Within SevenNet-l3i5 (machine-learned potential), orthorhombic CdZn₃O₄ (space group No. 38) is found to have an energy of formation of -1.28 eV per atom. Within GW (G0W0@PBE), CuAu-ordered GaAlN₂ (space group No. 115) (+2% (001) biaxial strain, out-of-plane dimension fixed) is found to have a theoretical band gap of 3.67 eV. zinc-blende CuCl (sphalerite-type input structure) was studied in PBEsol+D3(BJ), where its shear modulus (Hill average) equals 5.51 GPa, its Young's modulus (Hill average) equals 16.08 GPa, its energy relative to the wurtzite structure equals 0.22 meV/atom, its Poisson's ratio (Hill average) equals 0.460 and its longitudinal speed of sound in a polycrystal equals 4.063 km/s. Measurements on it find a shear modulus of 8.78 GPa (zincblende, Hill average from single-crystal stiffnesses, ultrasonic pulse), a Young's modulus of 24.8 GPa, a Poisson's ratio of 0.396 (zincblende, Hill average from single-crystal stiffnesses, ultrasonic pulse) and a longitudinal speed of sound of 3.512 km/s (zincblende, Hill average from single-crystal stiffnesses, ultrasonic pulse). monoclinic SnPtS₄ (space group No. 12) (+2% (100) biaxial strain, out-of-plane dimension fixed) was studied in PBE+D3(BJ), where its mean distance to the nearest neighbour equals 2.441 Å, its shortest distance from S to its first shell of neighbours equals 2.402 Å and its longest distance from S to its first shell of neighbours equals 2.605 Å. PdTe2 (space group Pa-3) (at 1 GPa) was studied in PBEsol, where its lattice constant a equals 6.574 Å, its density equals 8.454 g/cm³, its mean distance to the nearest neighbour equals 2.715 Å, its shortest distance from Te to its first shell of neighbours equals 2.715 Å, its longest distance from Te to its first shell of neighbours equals 2.971 Å and its change in volume equals -1.051 %. When PdTe2 (CdI2 type, P-3m1) at ambient pressure is measured, the density is 8.29 g/cm³ (polycrystal). hexagonal WNbS₄ (space group No. 187) (ε_biax = -1% in the (0001) plane) was studied in PBE+D3(BJ), where its density of states within about 0.2 eV of the Fermi level equals 0.412 states/eV per atom, its energy relative to the unstrained cell equals 3.427 meV/atom and its mean in-plane stress, positive in tension equals -2.829 GPa. Within Buckingham (force field), TiO₂-II (space group No. 60) (+2% strain along [010], no Poisson relaxation) is found to have an energy relative to the unstrained cell of 4.290 meV/atom and a uniaxial stress, positive in tension of 6.729 GPa. Within r2SCAN+rVV10, cubic CsCdCl₃ (space group No. 221) is found to have a volume of 28.6 Å³ per atom. Experimentally, CsCdCl3 (Pm-3m) has a volume of 28.12 Å³/atom (diffraction). Within r2SCAN, anti-K2NiF4-type Ba₄Sb₂O (-1.5% uniaxial strain parallel to [110]) is found to have an energy relative to the unstrained cell of 1.772 meV/atom and a uniaxial stress, positive in tension of -0.976 GPa. Within PBEsol, K2Br3 (space group R-3c) (at 6 GPa) is found to have a change in volume of -24.72 %. SnPtTe4 (space group P2/m) (-2.4% uniaxial strain along [010]) was studied in PBEsol, where its volume equals 26.8 Å³ per atom. Within r2SCAN, monoclinic Zn₂SiGeP₄ (space group No. 7) (ε_biax = +1.2% in the (010) plane) is found to have a volume of 19.7 Å³ per atom. Within PBEsol, orthorhombic ZnNi₂O₄ (space group No. 74) (-2.25% uniaxial strain parallel to [100]) is found to have a volume of 9.7 Å³ per atom. Within LDA, orthorhombic Fe₂PtNi (space group No. 47) is found to have a density of states within about 0.2 eV of the Fermi level of 0.831 states/eV per atom, a mean Fermi velocity of 3.075 10⁵ m/s, a spin polarisation near the Fermi level of -7.82 % and a largest spin moment on one atom of 2.497 μB. hexagonal TiReSe₄ (space group No. 187) (under 0.5 GPa pressure) was studied in LDA, where its density of states within about 0.2 eV of the Fermi level equals 0.761 states/eV per atom and its largest spin moment on one atom equals 0.000 μB. Within PBE, orthorhombic PtNiCu₂Al₄ (space group No. 47) is found to have a volume of 13.4 Å³ per atom. Within PBEsol, ThPt2Ge2 (space group I4/mmm) is found to have an energy of formation of -0.85 eV per atom. Within PBEsol, monoclinic K₂ClBr (space group No. 12) (+2.25% [100]/[010] shear strain) is found to have a lowest optical phonon at the zone centre (negative if imaginary) of 59.23 cm⁻¹, a mean electronic relative permittivity of 2.506 and a long-wavelength refractive index (mean over directions) of 1.583. Within LDA, hexagonal GaAs (space group No. 194) is found to have a density of states within about 0.2 eV of the Fermi level of 0.459 states/eV per atom. Within HSE06@PBE, monoclinic GeSiO₄ (space group No. 14) (+1% strain along [100], no Poisson relaxation) is found to have a theoretical band gap of 4.57 eV. rhombohedral AuAgIn₆ (space group No. 166) was studied in PBE, where its volume equals 26.1 Å³ per atom. Within PET-OMAD-S (machine-learned potential), trigonal HfMoN₂ (space group No. 164) is found to have an energy of formation of -1.01 eV per atom. orthorhombic TaMo₃ (space group No. 65) was studied in LDA, where its volume equals 15.5 Å³ per atom. Within PBE, tetragonal Ba₂HfS₄ (space group No. 139) (ε_biax = -1.5% in the (100) plane) is found to have a volume of 27.1 Å³ per atom. Within SevenNet-l3i5 (machine-learned potential), cubic perovskite LaAlO₃ (under 9 GPa pressure) is found to have a volume of 10.6 Å³ per atom. Experimentally, LaAlO3 (Pm-3m) at ambient pressure has a volume of 11.08 Å³/atom (diffraction). Sn2Si4C5Ge (space group Cm) was studied in rev-vdW-DF2, where its volume equals 14.0 Å³ per atom. Within PET-OMat-S (machine-learned potential), Ba3NAs (space group Pm-3m) (+1% uniaxial strain along [111]) (remark: without LO-TO splitting) is found to have a top optical phonon of 117 cm⁻¹. Within PBE+D3(BJ), delafossite AgAlO₂ (space group No. 166) is found to have a mean electron mass of 0.27 electron masses. Within rVV10, tetragonal MgSn₃O₄ (space group No. 99) (remark: doubtful) is found to have a hole mass (harmonic mean over directions) of 1.017 m_e. Within r2SCAN0, monoclinic YGa₂BN₄ (space group No. 6) is found to have a theoretical smallest direct gap of 3.971 eV. orthorhombic GaAlNBi (space group No. 25) was studied in PBE, where its lowest optical phonon at the zone centre (negative if imaginary) equals 67.72 cm⁻¹. Within PBEsol, orthorhombic TiNbVN₃ (space group No. 44) (+1.12% [100]/[001] shear strain) is found to have a density of states within about 0.2 eV of the Fermi level of 0.554 states/eV per atom, an energy relative to the unstrained cell of 0.945 meV/atom and a shear stress of 2.856 GPa.